Simulation summary

Calculations on a neutral O vacancy (V_O) (site 1 of 4) in CdZn3O4 [P3m1] (calculated in a cell of 32 atoms) with LDA yield a calculated largest Eg near the Fermi energy of 0.376 eV and a calculated energy of the lowest unoccupied state relative to the highest occupied state of 0.376 eV. In the lab, CdZn3O4 (alloy, P63mc) shows a band gap of 2.46 eV (film, near-band-edge luminescence).

With LDA, we obtain for Sb6SSe4Te4 [Cm] a calculated largest Eg near the Fermi energy of 0.278 eV and a calculated energy of the lowest unoccupied state relative to the highest occupied state of 0.278 eV.

With HSE06, we obtain for a sheet of As4P3Br3 a calculated largest Eg near the Fermi energy of 1.535 eV and a calculated energy of the lowest unoccupied state relative to the highest occupied state of 1.535 eV.

Calculations on a neutral interstitial O atom (O_i) in trigonal Se [P3_221] (calculated in a cell of 27 atoms) with HSE06@PBE yield a calculated largest Eg near the Fermi energy of 0.982 eV and a calculated energy of the lowest unoccupied state relative to the highest occupied state of 0.982 eV. In the lab, undoped Se (P3121) shows a band gap of 1.8 eV (0 K).

With HSE06@PBE, we obtain for WMoS2Se2 [P-6m2] a calculated largest Eg near the Fermi energy of 1.091 eV and a calculated energy of the lowest unoccupied state relative to the highest occupied state of 1.091 eV. When WMoS2Se2 (alloy, P63/mmc) is measured, the optical gap is 1.74 eV (nanostructure, UV-Vis absorbance).

Calculations on CuCrO2 [C2/m] with rSCAN yield a calculated largest Eg near the Fermi energy of 1.896 eV and a calculated energy of the lowest unoccupied state relative to the highest occupied state of 1.896 eV. In the lab, CuCrO2 (R-3m) shows a band gap of 3.2 eV.

With r²SCAN, we obtain for neutral antisite Sb on the As sublattice (Sb_As) (site 1 of 4) in Ga3As2Sb [Cm] (calculated in a cell of 36 atoms) a calculated largest Eg near the Fermi energy of 0.520 eV and a calculated energy of the lowest unoccupied state relative to the highest occupied state of 0.520 eV.

Calculations on BaTiO3 [Pm] (under -1% of biaxial strain in the (001) plane) with B3LYP yield a calculated largest Eg near the Fermi energy of 3.637 eV and a calculated energy of the lowest unoccupied state relative to the highest occupied state of 3.637 eV. Experimentally, BaTiO3 (perovskite) has a band gap of 3.2 eV (approximate, undoped).

With PBE+D3, we obtain for B substituting for Si (B_Si) in low cristobalite (SiO2) (sublattice concentration 1/8) a calculated largest Eg near the Fermi energy of 6.625 eV and a calculated energy of the lowest unoccupied state relative to the highest occupied state of 0.189 eV. Experimentally, undoped SiO2 (α-quartz, P3121) has a band gap of 8.9 eV.

With r²SCAN, we obtain for P substituting for C (P_C) (site 1 of 5) in 15R-SiC (sublattice concentration 1/20) a calculated largest Eg near the Fermi energy of 1.097 eV and a calculated energy of the lowest unoccupied state relative to the highest occupied state of 0.000 eV. Measurements on undoped SiC (15R, R3m) find a band gap of 3.0 eV (indirect).

Calculations on a neutral S vacancy (V_S) (site 2 of 2) in Cd5S2SeTe2 [Cm] (calculated in a cell of 30 atoms) with PBEsol0 yield a calculated largest Eg near the Fermi energy of 1.606 eV and a calculated energy of the lowest unoccupied state relative to the highest occupied state of 1.606 eV.

Calculations on BaSrHf2O6 [Cmmm] with RPBE yield a calculated largest Eg near the Fermi energy of 3.781 eV and a calculated energy of the lowest unoccupied state relative to the highest occupied state of 3.781 eV.